First-principles data

When wurtzite GaP (space group P63mc) is calculated with HSE06@PBE, the calculated VBM–CBM gap is 2.03 eV. As measured, GaP (P63mc) has a band gap of 2.19 eV (nanostructure, film, 10 K, photoluminescence excitation).

When tetragonal rutile VO2 is calculated with DFT (PBE), the N(E) within ~0.4 eV of E_F is 0.521 states/eV per atom, the spin polarization P close to the Fermi level is 79.46 % and the largest on-site spin moment is 0.907 μB.

When Cu is calculated with vdW-DF-cx, the N(E) within ~0.4 eV of E_F is 0.288 states/eV per atom, the Drude plasma energy ħω_p averaged over directions is 9.216 eV and the ⟨ρλ⟩ (orientational average) is 6.561 10⁻¹⁶ Ω m². Experimentally, Cu (Fm-3m) has a plasma energy of 8.8 eV (Drude fit to optical data).

We ran HSE06 hybrid DFT on wurtzite InSb (remark: doubtful: the gap is so narrow that the bands may be crossed or inverted) and found that its calculated VBM–CBM gap is 0.10 eV. Experiment gives InSb (F-43m) a band gap of 0.17 eV (298 K).

We ran DFT (PBEsol) on orthorhombic Cu3TeSe (space group Pmm2, #25) (3/3 SL) and found that its mean nearest-neighbour (NN) distance of selenium for a coordination number of 5 is 2.479 angstrom.

We ran WC on orthorhombic Sc2ZrAs2Se2 (space group Pmmm, #47) and found that its N(E) within ~0.4 eV of E_F is 0.364 states/eV per atom.

We ran DFT (PBEsol) on cubic CsPbF3 (space group Pm-3m) and found that its mean atomic volume is 22.8 Å³/atom. In the lab, it shows a volume of 22.12 Å³/atom (diffraction).

When orthorhombic FeCoB2 (space group Pmn21, #31) is calculated with TPSS, the total magnetic moment per atom is 0.29 μB/atom.

When orthorhombic TiVGe2Si2 (space group F222, #22) (1/1 SL) is calculated with SevenNet-l3i5 (machine-learned potential), the bulk modulus is 135 GPa.

We ran r2SCAN meta-GGA on tetragonal LiAl3 (space group I4/mmm, #139) and found that its heat of formation is -0.08 eV/atom.

We ran PBE+D3(BJ) on a 2D form of GaSe and found that its valence band maximum below the vacuum level is 5.86 eV.

When a 2D form of PbBr2 (two monolayers in the same orientation, bromine above lead) is calculated with HSE06@PBE, the valence band maximum below the vacuum level is 7.52 eV.

We ran WC on tetragonal FePdPt2 (space group P4/mmm, #123) and found that its N(E) within ~0.4 eV of E_F is 1.046 states/eV per atom, its spin polarization P close to the Fermi level is -40.65 % and its largest on-site spin moment is 3.253 μB.

We ran SevenNet-0+D3(BJ) (machine-learned potential) on hexagonal WMoSe4 (space group P-6m2, #187) and found that its heat of formation is -0.70 eV/atom.

When tetragonal MgCdSe2 (space group I-42d, #122) is calculated with PET-OMAD-S (machine-learned potential), the mean atomic volume is 27.1 Å³/atom.

When a 2D form of BeSiCS (bilayer, 180° twist, S on top of C) is calculated with PBE+D3(BJ), the lattice constant a is 3.207 angstrom, the avg. NN distance r_NN is 1.890 angstrom, the thickness t measured between outermost atomic centres is 9.696 angstrom and the center-to-center interlayer distance is 6.550 angstrom.